First-principles data

Within LDA, tetragonal SnSi5 (I-4m2, no. 119) (+3% biaxial strain in the (001) plane) is found to have an E(ε) − E(0) of 16.46 meV atom⁻¹ and a mean in-plane normal stress in the tension-positive convention of 3.850 GPa.
cubic ordered Na0.25Li0.75Br (Pm-3m, no. 221) was studied in GGA-PBEsol, where its one-third of the trace of the high-frequency dielectric tensor equals 3.350, its isotropically averaged refractive index n(λ → ∞) equals 1.830 and its birefringence n∥ − n⊥ relative to the optic axis equals 0.000.
Within r2SCAN+rVV10, wurtzite AlN (P63mc) (+1% biaxial strain in the (0001) plane) is found to have an average electron effective mass of 0.30 m0.
trigonal CaMg2Sb2 (P-3m1, no. 164) (-1.5% biaxial strain in the (0001) plane) was studied in GGA-PBEsol, where its calculated direct gap Eg,dir equals 1.691 eV.
cubic ordered Cs0.75Na0.25Cl (Pm-3m, no. 221) was studied in LDA, where its one-third of the trace of the high-frequency dielectric tensor equals 2.626, its isotropically averaged refractive index n(λ → ∞) equals 1.620 and its birefringence n∥ − n⊥ relative to the optic axis equals 0.000.
Within GGA-PBE, fergusonite yttrium orthoniobate (C2/c, no. 15) (remark: doubtful: it includes the strain energy of another functional's geometry) is found to have a formation energy per atom of -3.2 eV/atom.
rhombohedral Ti2AlB6 (R-3m, no. 166) was studied in r²SCAN, where its formation energy per atom equals -0.7 eV/atom.
cubic Ru2CuAl (Fm-3m, no. 225) was studied in PET-MAD-S 1.6 (machine-learned potential), where its formation energy per atom equals -0.1 eV/atom.
Within PBE+D3, zinc-blende gallium(III) arsenide (F-43m, no. 216) (+1.5% shear strain between [110] and [001]) is found to have an E(ε) − E(0) of 0.917 meV atom⁻¹ and a shear stress of 0.810 GPa.
trigonal Rb2PtSi2 (P-3m1, no. 164) was studied in GGA-PBEsol (remark: without LO-TO splitting), where its highest-frequency Γ mode without LO–TO splitting equals 662 cm^-1.
body-centered cubic vanadium metal (+0.5% uniaxial strain along [001]) was studied in GGA-PBE, where its product of resistivity and electron mean free path in the ab plane equals 3.494 10⁻¹⁶ Ω m², its bulk resistivity × MFP, c direction equals 3.543 10⁻¹⁶ Ω m², its E(ε) − E(0) equals 0.123 meV atom⁻¹ and its uniaxial normal stress (compression negative) equals 0.711 GPa.
elpasolite Cs2NaYBr6 (Fm-3m, no. 225) was studied in r²SCAN (remark: doubtful), where its hole effective mass mh* harmonically averaged over directions equals 1.405 m0.
rock-salt CaS (Fm-3m) (-0.8% biaxial strain in the (111) plane) was studied in HSE, where its calculated direct gap Eg,dir equals 4.236 eV. As measured, unstrained CaS (Fm-3m) has a smallest direct gap of 5.3 eV.
Within GGA-PBEsol, sulvanite copper niobium sulfide (P-43m, no. 215) is found to have a lattice parameter along the a axis of 5.424 Å, a theoretical density of 4.284 g/cm3 and an average distance from each atom to its closest neighbor of 2.316 Å. In experiments on it, a = 5.5 Å (294 K, diffraction).
Within PET-OMAD-S (machine-learned potential), rutile iridium dioxide (at 9 GPa) is found to have a compression modulus of 325 GPa.
BeTe (F-43m) was studied in PET-OMAD-S (machine-learned potential), where its VRH Poisson's ratio equals 0.230, its polycrystalline longitudinal sound velocity equals 4.623 km/s, its vt (polycrystal) equals 2.739 km/s and its θD from elastic constants equals 321.7 K.